compound; space group; system; functional; remark; result; experiment
HgGeN₂; Pna2₁; -; AMSET without the carriers' screening of phonons (r2SCAN's bands fitted to HSE06's, with spin-orbit coupling); -; "n-type carrier mobility at 900 K computed with AMSET 77 cm²/Vs; n-type PF_max at 900 K calculated with AMSET 4.6 μW/(cm K²); AMSET thermopower at n = 10¹⁹ cm⁻³ and T = 900 K -199 uV/K; peak dimensionless figure of merit for electron carriers at 900 K with an assumed phonon thermal conductivity κph 0.32; AMSET electron mobility along the second-best axis at 900 K 78 cm²/Vs; electron POP scattering rate at 900 K (undoped crystal) 130.5 per ps"; -
RhCa₂BaO₅; Immm; -; r2SCAN, with PBEsol+U's ε∞; -; "highest zone-centre vibrational frequency including the LO shift 767 cm^-1; static birefringence 3.10"; -
NiTi₄C₂; Cmcm; -; r2SCAN; -; magnetic moment 0.00 μ_B/atom; -
CrErO₄; I4₁/a; -; r2SCAN+U; -; "ρ_calc 6.87 g/cm³; decomposition energy (negative if stable) 10 meV/atom"; -
thallium(I) trithiocarbonate (Tl₂CS₃); C2/c; -; HSE06; -; mean atomic volume 30.4 Å^3/atom; -
Co₂YSi₂; I4/mmm; -; r2SCAN+rVV10; -; magnetic moment 0.00 μ_B/atom; -
ZrBiO₄; P1̄; -; r2SCAN; -; "ρ_calc 7.59 g/cm³; decomposition energy (negative if stable) 43 meV/atom; cohesion energy 5.58 eV per atom"; -
Al₉Pd₂La₃; Immm; -; r2SCAN, with independent particles; -; "k (film, λ = 193 nm) 2.24; film RI at 193 nm 1.02; layer thickness d (OD = 3, λ = 193 nm) 50 nm"; -
La₂Si₃O₉; P6₃/m; -; r2SCAN with the gap of HSE06, with independent particles; -; "k (film, λ = 193 nm) 0.03; film RI at 193 nm 1.98"; -
TlMnF3; Pm-3m; -; r2SCAN; -; "shear modulus 29 GPa; Young's modulus 76 GPa"; -
SnCuCa; P6₃/mmc; -; r2SCAN; -; incompressibility 49 GPa; -
mercury chromite (HgCr₂O₄); Fd3̄m; -; r2SCAN; -; mean atomic volume 11.7 Å^3/atom; volume 11.53 Å³/atom (293 K, diffraction)
3R-RhCuO₂(011̄2); -; -; r2SCAN+U; -; ionization energy 4.92 eV; -
Ga4GeSb2Te; I-42m; -; r2SCAN; -; ΔHf -0.24 eV per atom; -
bismuth silicon oxide (Bi₁₂SiO₂₀); I23; -; HSE06; -; mean atomic volume 15.9 Å^3/atom; volume 15.63 Å³/atom (diffraction)
MoLuO₄; P1̄; -; HSE06; -; calculated band gap 2.24 eV; -
MoDyB₄; Pbam; -; r2SCAN; -; "ρ_calc 7.92 g/cm³; decomposition energy (negative if stable) -42 meV/atom"; -
PdFe₅; Cmmm; -; r2SCAN; -; "maximum on-site magnetic moment 3.13 Bohr magnetons; magnetic polarization J 2.27 T; magnitude of the spin polarisation P at the Fermi energy 54 %; energy change from FM to the most stable non-FM ordering 148 meV per magnetic atom"; -
Al₂GeSe; Pna2₁; -; HSE06; -; calculated minimum direct energy gap 2.15 eV; -
Ti₂Hf; P6/mmm; -; PBEsol; -; bulk resistivity at room temperature 44.9 μΩ-cm; -
Ni₄Co₄Fe; I4/mmm; -; phonons alone in PBEsol, with the spins held in order, at 300 K; -; "phonon-limited electron mean free path at 300 K 64.3 nm; phonon-limited electrical resistivity at 300 K 2.25 μΩ-cm"; -
SrLiAs(013); Pnma; -; r2SCAN+rVV10; -; specific surface energy 0.88 J/m²; -
ZnCa₄O₅; I4; -; r2SCAN; -; "ρ_calc 3.91 g/cm³; decomposition energy (negative if stable) 60 meV/atom; cohesion energy 5.24 eV per atom"; -
Fe₃Zr₂Si(213̄0); P6₃/mmc; -; r2SCAN; -; specific surface energy 2.43 J/m²; -
Mn2TiO4; P4322; -; r2SCAN+U; -; "spin-spiral stabilization energy relative to the most stable collinear configuration 0.0 meV per magnetic atom; twist rate of the spin spiral 0 ° per nm; deviation from collinearity of the nearest mutually rotated spins in the spin spiral 0.00 deg; fraction of the spin-twist energy cost canceled by competing exchange interactions 50 %"; -
Al₃NdBaO₇; Cmm2; -; r2SCAN, Reuss's bound at 300 K; -; r2SCAN Reuss-averaged bulk modulus at 300 K 111.6 GPa; -
PtHf₆C₄; Cmcm; -; r2SCAN; "without scattering by electrons; metallic, and in good metals electrons carry most of the heat; the lattice part leaves out scattering by electrons, so may be too high"; "r2SCAN phonon thermal conductivity in the a direction at 300 K from Boltzmann transport theory 20.44 W/mK; lattice contribution to the thermal conductivity along b at 300 K (Boltzmann transport, r2SCAN meta-GGA) 12.73 W/mK; lattice thermal conductivity along [001] at 300 K obtained by solving the BTE with r2SCAN force constants 8.40 W/mK; Tr(κL)/3 of the isotopically pure material at 300 K (BTE, r2SCAN functional) 14.58 W/mK; lattice thermal conductivity along the most conductive direction at 300 K (BTE, r2SCAN) 20.44 W/mK"; -
tau-Al₃Ni₂₀B₆; -; -; r2SCAN; -; "ratio of the two largest principal plasma energies (smaller/larger) 1; planar-surface αs 39 %; light transmittance τv of a layer of thickness 10 nm under daylight illumination 28.6 %; −ε′/ε″ (555 nm) 0.24; R(555 nm) 54 %; ΔR between polarizations at 555 nm 0 points"; -
fluorite-type cobalt disilicide; -; -; r2SCAN; -; magnetic moment 0.00 μ_B/atom; -
In₄Ag₅K₂; Fmmm; -; r2SCAN; -; "shear modulus 16 GPa; Young's modulus 43 GPa"; -
Ag2InGaTe4; I-4; -; HSE06+D3; -; magnetic moment 0.00 μ_B/atom; -
C₂Cl₄F₂; Pnma; element: C; the Bethe-Salpeter equation for an X-ray absorption spectrum (on r2SCAN's bands); at one of C's 2 sites; C K-edge XANES first-peak cross section (BSE) 13.8 Mb; -